Task: estimate the DFT-PBE result for TaCr2 (space group P63/mmc) (+2.4% biaxial strain in the (11-20) plane).
Answer: average DOS within approximately ±0.4 eV of the Fermi level 0.981 states/eV per atom, energy relative to the unstrained structure 17.11 meV atom⁻¹ and direction-averaged in-plane stress σip (positive for tension) 8.048 GPa

Task: estimate the DFT (LDA) result for Ag5InSbO6 (space group P312).
Answer: average DOS within approximately ±0.4 eV of the Fermi level 0.132 states/eV per atom

Q: What does DFT-PBE give for InB5N6 (space group P3m1)?
A: The average DOS within approximately ±0.4 eV of the Fermi level is 0.131 states/eV per atom.

Q: What does DFT-PBEsol give for Ti6SeS5 (space group P-6m2) (-1.5% biaxial strain in the (0001) plane)?
A: The average DOS within approximately ±0.4 eV of the Fermi level is 0.501 states/eV per atom, the energy relative to the unstrained structure is 5.523 meV atom⁻¹ and the direction-averaged in-plane stress σip (positive for tension) is -3.897 GPa.

Task: estimate the DFT-PBEsol result for W5Ge4Si6 (space group Cm) (+1% biaxial strain in the (001) plane).
Answer: average DOS within approximately ±0.4 eV of the Fermi level 0.183 states/eV per atom, energy relative to the unstrained structure 4.304 meV atom⁻¹ and direction-averaged in-plane stress σip (positive for tension) 4.818 GPa

Task: estimate the DFT-PBE result for CoPtNi6Si4 (space group Pm) (+0.8% uniaxial strain along [010]).
Answer: average DOS within approximately ±0.4 eV of the Fermi level 0.449 states/eV per atom, energy relative to the unstrained structure 0.443 meV atom⁻¹ and uniaxial stress (+ tensile, − compressive) 1.474 GPa

Q: What does DFT-PBE give for W3MoGeSi7 (space group Amm2) (+1.5% biaxial strain in the (010) plane)?
A: The average DOS within approximately ±0.4 eV of the Fermi level is 0.177 states/eV per atom, the energy relative to the unstrained structure is 8.919 meV atom⁻¹ and the direction-averaged in-plane stress σip (positive for tension) is 6.716 GPa.

Q: What does DFT-PBEsol give for HfNb2TiO8 (space group Pm) (at 4 GPa)?
A: The average DOS within approximately ±0.4 eV of the Fermi level is 0.445 states/eV per atom.

Task: estimate the r2SCAN+rVV10 result for Ti3Mo3Co7 (space group R3m) (+0.75% biaxial strain in the (11-20) plane).
Answer: average DOS within approximately ±0.4 eV of the Fermi level 1.284 states/eV per atom, energy relative to the unstrained structure 1.982 meV atom⁻¹ and direction-averaged in-plane stress σip (positive for tension) 3.313 GPa

Task: estimate the DFT-PBEsol result for Ag3Cu4Al5 (space group Cmm2) (at 5 GPa) (remark: doubtful).
Answer: average DOS within approximately ±0.4 eV of the Fermi level 0.277 states/eV per atom

Q: What does DFT-PBE give for TaWCN (space group P31m) (on the lattice of TaNbCN)?
A: The average DOS within approximately ±0.4 eV of the Fermi level is 0.125 states/eV per atom.

Task: estimate the PW91 result for TaNb7N8 (space group Pmm2) (+1.5% uniaxial strain along [010]).
Answer: average DOS within approximately ±0.4 eV of the Fermi level 0.197 states/eV per atom

Q: What does GFN1-xTB (tight binding) give for Mo3VS8 (space group Pmm2) (remark: doubtful: it relaxed to a cell whose proportions differ from the given one's by over 8%)?
A: The average DOS within approximately ±0.4 eV of the Fermi level is 0.463 states/eV per atom.

Q: What does DFT-PBE give for IrCS4 (space group P2_1/c)?
A: The average DOS within approximately ±0.4 eV of the Fermi level is 0.134 states/eV per atom.

Task: estimate the DFT-PBEsol result for CoNi3Si8 (space group P4/mmm) (+2% biaxial strain in the (001) plane).
Answer: average DOS within approximately ±0.4 eV of the Fermi level 0.221 states/eV per atom

Task: estimate the DFT-PBE result for CsCl-type MnZn.
Answer: average DOS within approximately ±0.4 eV of the Fermi level 0.597 states/eV per atom and largest local magnetic moment (spin contribution) 3.342 μ_B
In the lab, Mn0.50Zn0.50 (alloy, β1, CsCl type, Pm-3m) shows an ordered moment of 3.4 μB (for Mn, canted, total Mn moment, neutron diffraction).

Q: What does WC give for FeCoNi2 (space group Pmm2) (+2.4% biaxial strain in the (010) plane)?
A: The average DOS within approximately ±0.4 eV of the Fermi level is 0.836 states/eV per atom, the electron spin polarization in an energy window around EF is -53.15 % and the largest local magnetic moment (spin contribution) is 2.855 μ_B.

Task: estimate the PW91 result for Ni (spins ferromagnetic).
Answer: average DOS within approximately ±0.4 eV of the Fermi level 1.496 states/eV per atom, electron spin polarization in an energy window around EF -64.31 % and largest local magnetic moment (spin contribution) 0.644 μ_B
As measured, Ni (Fm-3m) has an ordered moment of 0.6 μB (for Ni, reduced to saturation at 0 K).

Task: estimate the DFT-PBE result for Ti7C3N4 (space group I4mm) (at 1.5 GPa).
Answer: average DOS within approximately ±0.4 eV of the Fermi level 0.312 states/eV per atom

Q: What does optB86b-vdW give for Sn6C5Ge (space group Pmm2)?
A: The average DOS within approximately ±0.4 eV of the Fermi level is 0.068 states/eV per atom.

Q: What does DFT (LDA) give for Ni5S8 (space group C2/m)?
A: The average DOS within approximately ±0.4 eV of the Fermi level is 0.580 states/eV per atom.

Task: estimate the DFT-r2SCAN result for TaSi7C8 (space group R3m).
Answer: average DOS within approximately ±0.4 eV of the Fermi level 0.144 states/eV per atom

Q: What does DFT-r2SCAN give for Sn2Ge3Si7 (space group Cm) (+1.5% uniaxial strain along [001])?
A: The average DOS within approximately ±0.4 eV of the Fermi level is 0.163 states/eV per atom, the energy relative to the unstrained structure is 2.418 meV atom⁻¹ and the uniaxial stress (+ tensile, − compressive) is 2.303 GPa.

Task: estimate the rev-vdW-DF2 result for InBNAs (space group P3m1) (on the lattice of GaBNAs).
Answer: average DOS within approximately ±0.4 eV of the Fermi level 0.269 states/eV per atom

Task: estimate the DFT-PBE result for Mo3ReS5Se3 (space group P3m1) (+1.6% biaxial strain in the (0001) plane, other dimensions held) (remark: doubtful).
Answer: average DOS within approximately ±0.4 eV of the Fermi level 0.240 states/eV per atom and electron spin polarization in an energy window around EF 16.13 %

Task: estimate the DFT-PBEsol result for MnFe2Pd3Ni6 (space group Pmm2).
Answer: average DOS within approximately ±0.4 eV of the Fermi level 0.806 states/eV per atom, electron spin polarization in an energy window around EF -40.56 % and largest local magnetic moment (spin contribution) 3.414 μ_B

Task: estimate the AM05 result for Nb8C3N5 (space group Amm2) (+2.25% uniaxial strain along [010]).
Answer: average DOS within approximately ±0.4 eV of the Fermi level 0.435 states/eV per atom

Task: estimate the DFT-r2SCAN result for AgAlSb4O12 (space group P2/m) (remark: doubtful).
Answer: average DOS within approximately ±0.4 eV of the Fermi level 0.044 states/eV per atom

Task: estimate the optB88-vdW result for HfTi4Nb2N7 (space group R3m).
Answer: average DOS within approximately ±0.4 eV of the Fermi level 0.417 states/eV per atom

Q: What does DFT-PBE give for Cu2Sc3GaO8 (space group R-3m) (-3% biaxial strain in the (11-20) plane)?
A: The average DOS within approximately ±0.4 eV of the Fermi level is 0.456 states/eV per atom, the electron spin polarization in an energy window around EF is -78.22 %, the largest local magnetic moment (spin contribution) is 0.595 μ_B and the direction-averaged in-plane stress σip (positive for tension) is -6.040 GPa.

Q: What does DFT-PBEsol give for Ta6O13 (space group C2/m)?
A: The average DOS within approximately ±0.4 eV of the Fermi level is 0.248 states/eV per atom.

Task: estimate the DFT-PBEsol result for VRuNb2O8 (space group Immm) (+2% biaxial strain in the (001) plane, other dimensions held) (remark: doubtful).
Answer: average DOS within approximately ±0.4 eV of the Fermi level 0.528 states/eV per atom, electron spin polarization in an energy window around EF 61.40 %, largest local magnetic moment (spin contribution) 1.237 μ_B, energy relative to the unstrained structure 15.84 meV atom⁻¹ and direction-averaged in-plane stress σip (positive for tension) 11.61 GPa